Simulation summary

chalcopyrite BeGeAs₂ was studied in HSE, where its calculated least direct gap equals 1.71 eV. Within GGA-PBE, cubic Rh₃Zn (space group Pm-3m) is found to have a calculated band gap of 0.00 eV. orthorhombic MnS₃ (space group Pnma) was studied in GGA-PBE, where its largest atomic moment equals 1.17 μB, its magnetisation equals 0.18 T, its size of the spin polarisation at Fermi level equals 32 % and its lead of parallel spins over the best other order equals 18 meV per magnetic atom. Within r²SCAN, tetragonal ZrTa₃N₂ (space group P4mm) (no spin) is found to have a density of 13.32 g/cm³, a cohesive energy of 7.52 eV/atom and a states at Fermi level of 0.561 per eV per atom. Within r²SCAN, KMnBi (space group P4/nmm) is found to have a density of 5.34 g/cm³, an energy above competing phases of -84 meV/atom and a cohesive energy of 2.53 eV/atom. cubic K₃BeF₅ (space group Fm-3m) was studied in HSE, where its calculated least direct gap equals 7.69 eV. rhombohedral KNiF₆ (space group R-3m) was studied in r²SCAN+U, where its volume equals 13.8 Å³ per atom. trigonal manganese(II) fluoride (space group P-31m) (transition: Curie) was studied in r²SCAN+U fit to orders, where its Curie-Weiss temperature by the fit to orders equals -80 K, its magnon bandwidth by the fit to orders equals 12 meV and its spin-wave stiffness by the fit to orders equals 62 meV Å². In the lab, MnF2 (body-centred tetragonal, P42/mnm) shows a Curie-Weiss temperature of -82 K. Within GGA-PBE, Lu4O5S (space group P2/m) is found to have a volume of 15.1 Å³ per atom. Dy2PdPt3In2 (space group R3m) was studied in GGA-PBE, where its bulk modulus equals 119 GPa. tetragonal Lu₂MgSe₄ (space group I-4m2) was studied in r²SCAN+rVV10, where its shear modulus equals 42.2 GPa and its Young's modulus equals 104 GPa. Within DD-r²SCANH with spin-orbit coupling, β-Li3TaO4 (space group C2/c) is found to have a calculated band gap of 7.66 eV. In experiments on Li3TaO4 (C2/c), the smallest direct gap is 4.85 eV (diffuse reflectance). hexagonal Ca₆Sn₂As (space group P-62m) was studied in r²SCAN, where its formation energy equals -0.81 eV per atom. orthorhombic Mg₃WN₄ (space group Cmcm) (metal: Mg, start: crystal) was studied in r²SCAN (remark: the crystal is unstable), where its reduction limit against Mg equals 0.29 V and its oxidation limit against Mg equals 1.01 V. roquesite (copper indium sulfide) was studied in HSE, where its formation energy equals -0.64 eV per atom. Experiment gives it a formation enthalpy of -222 kJ/mol (give or take 0.034, from 902 to 1,110 K, by Knudsen-cell mass spectrometry). Within r²SCAN+U, monoclinic Ni₁₀O₁₁ (space group C2/m) is found to have a density of 6.03 g/cm³. Within HSE, fluorite thorium dioxide is found to have a calculated least direct gap of 6.22 eV. As measured, it has a band gap of 5.4 eV (fluorite (cubic), single crystal, spectroscopic ellipsometry). Tl2NbOF5 (space group I4mm) was studied in r²SCAN+rVV10, where its net magnetic moment equals 0.00 μB per atom. tetragonal Sr₅Ni₂Fe₂O₁₁ (space group I4/mmm) was studied in r²SCAN+U, where its volume equals 13.2 Å³ per atom. Within r²SCAN, orthorhombic nickel selenate (space group Cmcm) is found to have a density of 4.82 g/cm³, an energy above competing phases of -47 meV/atom and a cohesive energy of 3.97 eV/atom. When NiSeO4 (Cmcm) is measured, the density is 4.808 g/cm³ (NiSO4 type, 298 K, X-ray density, X-ray powder diffraction). cubic Rb₂MnCl₆ (space group Fm-3m) was studied in r²SCAN, where its formation energy equals -1.75 eV per atom. rhombohedral Mg₃Cr₂Tc₃O₁₂ (space group R3) was studied in r²SCAN+U, where its volume equals 10.4 Å³ per atom. Within HSE, monoclinic TlCrCl₃ (space group C2/c) is found to have a calculated band gap of 3.08 eV. Within HSE, monoclinic aluminum telluride (space group Cc) is found to have a calculated band gap of 2.16 eV. In experiments on Al2Te3 (phase not stated), the band gap is 2.5 eV.